bcc elemental iron (space group No. 229), uniaxial strain ∥ [111]: -0.8% | WC | mean density of states in a window of roughly ±0.2 eV centred on EF: 0.944 states/eV per atom | mean Fermi speed: 4.278 10⁵ m/s | spin polarization around the Fermi energy: 41.95 % | max. atomic spin moment ms: 2.094 Bohr magnetons; vs measured: unstrained Fe (Im-3m): ordered moment = 2.2 μB (for Fe, polarized neutron diffraction)
RuU2C2 (space group No. 139) | LDA | mean density of states in a window of roughly ±0.2 eV centred on EF: 1.531 states/eV per atom | max. atomic spin moment ms: 0.000 Bohr magnetons
L10 PtNi (space group No. 123), [001]–[100] shear strain: +4.5% | WC | mean density of states in a window of roughly ±0.2 eV centred on EF: 1.532 states/eV per atom | mean Fermi speed: 3.126 10⁵ m/s | spin polarization around the Fermi energy: -45.63 % | max. atomic spin moment ms: 0.702 Bohr magnetons | strain energy per atom: 11.00 meV/atom | shear component of the stress tensor: 5.930 GPa; vs measured: unstrained Ni0.5Pt0.5 (alloy, Fm-3m): ordered moment = 0.28 μB (for Ni, magnetic diffuse neutron scattering)
IrTi3 (space group No. 123) | GAM | mean density of states in a window of roughly ±0.2 eV centred on EF: 1.569 states/eV per atom | mean Fermi speed: 2.575 10⁵ m/s | Voigt–Reuss–Hill shear modulus: 80.45 GPa | Hill Young's modulus EH: 206.0 GPa | ΔE (vs. Pm-3n phase): -2.31 meV/atom | Poisson's ratio (Hill): 0.280
Ti2VPt (space group Ama2) | r2SCAN | mean density of states in a window of roughly ±0.2 eV centred on EF: 0.805 states/eV per atom
Mn3Ge (space group No. 194), at p = 12 GPa | SOGGA | mean density of states in a window of roughly ±0.2 eV centred on EF: 1.309 states/eV per atom | spin polarization around the Fermi energy: 53.80 % | max. atomic spin moment ms: 1.328 Bohr magnetons; vs measured: Mn3Ge (D0_19, P63/mmc) at ambient pressure: ordered moment = 2.4 μB (for Mn, 77 K, composition Mn3.4Ge)
PtCo2 (space group No. 164) | WC | mean density of states in a window of roughly ±0.2 eV centred on EF: 0.838 states/eV per atom | mean Fermi speed: 4.038 10⁵ m/s | spin polarization around the Fermi energy: -57.72 % | max. atomic spin moment ms: 1.800 Bohr magnetons
Ag3Au3O4 (space group R-3m), +3.6% uniaxial strain along [0001] | rSCAN | mean density of states in a window of roughly ±0.2 eV centred on EF: 0.717 states/eV per atom